## alpha-TiCl3
HSEsol results
largest spin moment on one atom: 0.910 μB

## wurtzite MgTe in P63mc, In substituting for Mg, 1 in 18
mBJ results
largest spin moment on one atom: 0.259 μB

## Mg16O15N in Im-3m
DFT (PBEsol) results
largest spin moment on one atom: 0.436 μB

## KSn2Cl5 in Fmmm, neutral interstitial lithium atom, periodic cell with 32 atoms
DFT (PBE) results
largest spin moment on one atom: 0.118 μB

## β-MnO2 in P42/mnm
PW91 results
remark: not the ground state
largest spin moment on one atom: 2.739 μB
observed: ordered moment 2.34 μB (for Mn)

## bcc Fe in Im-3m, (111) surface, 6.6 Å film
DFT (PBE) results
largest spin moment on one atom: 2.835 μB

## TiTaO4 in I4_1md
r2SCAN meta-GGA results
largest spin moment on one atom: 0.626 μB

## Fe3CoF8 in Cmmm
PBE+U results
largest spin moment on one atom: 3.640 μB

## Sr2RuSnO6 in I4/m
r2SCAN meta-GGA results
largest spin moment on one atom: 1.512 μB

## MnCr2O4 in F-43m
DFT (PBE) results
largest spin moment on one atom: 4.447 μB

## CaCrF4 in I4/mcm
r2SCAN meta-GGA results
largest spin moment on one atom: 3.744 μB

## WVS2Te2 in P-6m2
HSE06 hybrid DFT results
largest spin moment on one atom: 0.962 μB

## HT-clinoenstatite MgSiO3, nitrogen substitutional on oxygen (3-fold site), 8.33% N-doped
DFT (PBEsol) results
remark: doubtful
largest spin moment on one atom: 0.541 μB

## Cr3AlO4Cl4 in Amm2, nanosheet, thickness of 2 layers
r2SCAN meta-GGA results
largest spin moment on one atom: 2.911 μB

## Ta2NbCr3N6 in P31m
HSE06 hybrid DFT results
largest spin moment on one atom: 2.519 μB

## FePt2Hg(110) slab in P4/mmm, film 4.1 angstroms in thickness
DFT (PBE) results
remark: doubtful: differences from other cells or methods may come from unequal k-meshes, smearings or other settings
largest spin moment on one atom: 3.271 μB